Calculated properties

r2SCAN run on norsethite barium magnesium carbonate (R-3m) finished: shear modulus = 36.9 GPa, Young's modulus = 96.1 GPa, Poisson ratio = 0.30, density = 3.86 g/cm³, hydrostatic bulk modulus = 73.7 GPa, universal anisotropy index = 2.7; vs measured: BaMg(CO3)2 (R-3c): bulk modulus = 66.2 GPa (single crystal, single-crystal X-ray diffraction in a diamond-anvil cell); BaMg(CO3)2 (norsethite, R32): density = 3.84 g/cm³ (calculated from lattice constants, X-ray density)
r2SCAN run on C2GaTaTi2 (P63/mmc) finished: shear modulus = 130 GPa, Young's modulus = 316 GPa, Poisson ratio = 0.22, density = 8.03 g/cm³, hydrostatic bulk modulus = 184 GPa, universal anisotropy index = 0.06
r2SCAN+rVV10 run on dashkovaite (magnesium formate dihydrate) finished: shear modulus = 14.5 GPa, Young's modulus = 37.3 GPa, Poisson ratio = 0.29, density = 1.82 g/cm³, hydrostatic bulk modulus = 28.3 GPa, universal anisotropy index = 0.82
r2SCAN run on cristobalite-type boron arsenate finished: shear modulus = 47.0 GPa, Young's modulus = 111 GPa, Poisson ratio = 0.18, density = 3.63 g/cm³, hydrostatic bulk modulus = 55.5 GPa, universal anisotropy index = 0.88; vs measured: density = 3.64 g/cm³, bulk modulus = 49 GPa (powder, high-pressure X-ray diffraction)
r2SCAN run on MgPd2Zr (Fm-3m) finished: shear modulus = 40.4 GPa, Young's modulus = 110 GPa, Poisson ratio = 0.36, density = 7.88 g/cm³, hydrostatic bulk modulus = 133 GPa, universal anisotropy index = 0.35
r2SCAN run on Cu2HfIn (P63/mmc) finished: shear modulus = 62.3 GPa, Young's modulus = 162 GPa, Poisson ratio = 0.30, density = 10.6 g/cm³, hydrostatic bulk modulus = 134 GPa, universal anisotropy index = 0.07
r2SCAN run on CuSO4 (C2/c) finished: shear modulus = 20.1 GPa, Young's modulus = 49.1 GPa, Poisson ratio = 0.22, density = 3.45 g/cm³, hydrostatic bulk modulus = 26.3 GPa, universal anisotropy index = 7.0; vs measured: CuSO4 (chalcocyanite, Pnma): density = 3.902 g/cm³ (synthetic, from X-ray cell)
r2SCAN run on LaAuCd (P-62m) finished: shear modulus = 22.8 GPa, Young's modulus = 62.1 GPa, Poisson ratio = 0.36, density = 9.84 g/cm³, hydrostatic bulk modulus = 73.6 GPa, universal anisotropy index = 0.78